Formula; Space group; System; Functional; Remark; Result; observed
AcIr; Cmcm; (010) surface; PBE; -; E_surf 0.60 J/m^2; -
DyBO₃; P1̄; -; r²SCAN; 4f moments left out; total magnetic moment per atom 0.00 μ_B/atom; -
Cu₃Y₂CaSi₃; P3m1; -; r²SCAN; -; heat of formation -0.64 eV atom⁻¹; -
NaCN₂H; Pbcm; -; r²SCAN; -; "theoretical density 1.84 g cm⁻³; signed distance to the hull of all other phases (positive above) 41 meV atom⁻¹; energy of cohesion 4.47 eV atom⁻¹"; -
Lu3Pt; Pnma; -; r²SCAN; the magnetic order is undecided; total magnetic moment per atom 0.06 μ_B/atom; -
PbB₂TeO₆; R3̄; -; r2SCAN+rVV10; -; heat of formation -1.83 eV atom⁻¹; -
Ta₃NaN₄ (011̄2); P3̄m1; -; PBE; -; E_surf 1.16 J/m^2; -
Au₃K₃As₂ (0001); R3̄m; -; r2SCAN+rVV10; -; "ionisation energy IE at the slab's level of DFT 2.54 eV; electron affinity calculated with the slab's functional 1.47 eV"; -
TiIn₄Ge₃O₁₄; R3̄m; -; r²SCAN; -; total magnetic moment per atom 0.00 μ_B/atom; -
pseudobrookite-type TiGa₂O₅; -; -; r²SCAN; -; heat of formation -2.51 eV atom⁻¹; -
Na₄SiO₄; C2/c; -; HSE06; -; theoretical minimum direct energy gap 5.01 eV; -
MnSrO₃; Pm3̄m; -; r²SCAN; -; "theoretical density 5.81 g cm⁻³; signed distance to the hull of all other phases (positive above) 38 meV atom⁻¹; energy of cohesion 5.30 eV atom⁻¹"; -
VK₃O₄; Pnma; -; DD-r2SCANH; -; lowest direct band-to-band transition energy minus band gap in DD-r2SCANH 0.00 eV; -
SrBeSi; P63/mmc; (0001) surface; r²SCAN; -; work function φ 1.92 eV; -
Ba2MgMoO6; Fm-3m; -; r2SCAN+rVV10; -; heat of formation -2.96 eV atom⁻¹; -
GaNiZr; P6̄2m; -; r²SCAN; -; total magnetic moment per atom 0.00 μ_B/atom; -
K₂GeF₆; P6₃mc; site: K2; r2SCAN+U ΔSCF estimate, scaled to measurement; -; estimated position of the lowest-energy 4f–5d absorption of divalent europium 4.02 eV; -
V2Co2B6H; Amm2; -; r²SCAN; -; total magnetic moment per atom 0.00 μ_B/atom; -
La₃Ge (110); Pm3̄m; -; PBE; -; work function φ 2.48 eV; -
NiMgTb; Cmcm; -; PBEsol; -; heat of formation -0.32 eV atom⁻¹; -
IrThSi₃; I4mm; -; r2SCAN+rVV10; -; total magnetic moment per atom 0.00 μ_B/atom; -
PdPbO₄; P2/c; -; HSE06; -; theoretical minimum direct energy gap 2.75 eV; -
RaPtSi; P21/c; (100) surface; r²SCAN; -; work function φ 1.72 eV; -
Fe2TiSi; Fm-3m; -; TASK; -; theoretical TASK band gap indirectness (E_dir − Eg) 0.03 eV; -
AcKSiSe₄; P2₁; point defect Hᵢ; r2SCAN+rVV10, against HSE06's band edges; -; "donor ionization energy 1.55 eV; EA − EV 1.53 eV; depth of the defect's deepest level from the nearer band edge 1.53 eV"; -
CaC6; R-3m; (0001) surface, another cut; r2SCAN+rVV10; -; E_surf 0.82 J/m^2; -
Sc₈LiK₇Cl₁₆F₁₆ (021); Fmm2; -; r²SCAN; -; E_surf 0.38 J/m^2; -
V₂Ba₂NaKO₈; P3̄m1; -; r²SCAN; -; theoretical minimum direct energy gap 4.23 eV; -
CuPbI₃; P6₃mc; -; HSE06; -; theoretical minimum direct energy gap 2.11 eV; -
(ZnTe)_(1−x)(ZnSe)_x with x = 1% (P doping 10^19.85 cm⁻³, Be co-doping 10^20.5 cm⁻³, growth temp. 1000 °C, anion share 0.22); -; -; VASP (PBEsol); -; "log₁₀ of the valence-band hole concentration in cm⁻³ 19.85; acceptor level measured from the valence-band edge 0.0453 eV; solid solubility as log10(atoms/cm³) 20.29; supersaturation in energy terms -0.169 eV"; -
BiI₂O₆Cl; P1̄; -; vdW-DF3-opt2; -; total magnetic moment per atom 0.00 μ_B/atom; -
LaB₆; Pm3̄m; -; PBE; -; volume per atom 10.2 Å3/atom; volume = 10.26 Å³/atom (diffraction)